* NaZr$_2$NbN$_4$ (space group Cmmm, #65): HSE06 largest atomic moment 0.12 μB, magnetisation 0.05 T
* Li$_4$BaAl (space group P$\bar{3}$m1, #164): r2SCAN largest atomic moment 0.08 μB, magnetisation 0.02 T, size of the spin polarisation at Fermi level 32 %, lead of parallel spins over the best other order 49 meV per magnetic atom
* WCoP (space group P4/nmm, #129): r2SCAN largest atomic moment 0.54 μB, magnetisation 0.00 T, size of the spin polarisation at Fermi level 0.0 %, lead of parallel spins over the best other order -5 meV per magnetic atom
* LiVPO$_4$ (space group P4$_1$22, #91): r2SCAN+U largest atomic moment 2.17 μB, magnetisation 0.00 T, lead of parallel spins over the best other order -193 meV per magnetic atom
* Tb$_3$Fe$_2$N$_5$ (space group Immm, #71): r2SCAN (remark: 4f moments left out) largest atomic moment 2.23 μB, magnetisation 0.00 T, lead of parallel spins over the best other order -179 meV per magnetic atom
* LiCrF$_4$ (space group Cmmm, #65): r2SCAN+U (remark: the magnetic order is undecided) largest atomic moment 2.38 μB, magnetisation 0.55 T, lead of parallel spins over the best other order 0.0 meV per magnetic atom
* Cs$_2$NaCrCl$_6$ (space group Fm$\bar{3}$m, #225): r2SCAN+rVV10 largest atomic moment 2.70 μB, magnetisation 0.00 T, lead of parallel spins over the best other order -1 meV per magnetic atom
* B2 TaRu: r2SCAN (remark: the magnetic order is undecided) largest atomic moment 0.51 μB, magnetisation 0.20 T, size of the spin polarisation at Fermi level 59 %, lead of parallel spins over the best other order 4.4 meV per magnetic atom
* LiNiF$_4$ (space group Cmmm, #65): r2SCAN largest atomic moment 0.87 μB, magnetisation 0.00 T, lead of parallel spins over the best other order -10 meV per magnetic atom
* Pa$_3$In$_4$ (space group P4/mbm, #127): r2SCAN (remark: the magnetic order is undecided) largest atomic moment 0.53 μB, magnetisation 0.13 T, size of the spin polarisation at Fermi level 15 %, lead of parallel spins over the best other order 0.9 meV per magnetic atom
* CrI$_3$ (space group P6$_3$/mcm, #193): r2SCAN+rVV10 largest atomic moment 2.99 μB, magnetisation 0.00 T, lead of parallel spins over the best other order -23 meV per magnetic atom [observed: CrI3 (R-3): ordered moment 3 μB (for Cr, 4 K, neutron powder diffraction); CrI3 (phase not stated): saturation magnetisation 0.269 T (1.5 K)]
* TiCu$_2$ (space group Cmcm, #63): r2SCAN largest atomic moment 0.57 μB, magnetisation 0.00 T, size of the spin polarisation at Fermi level 0.0 %, lead of parallel spins over the best other order -11 meV per magnetic atom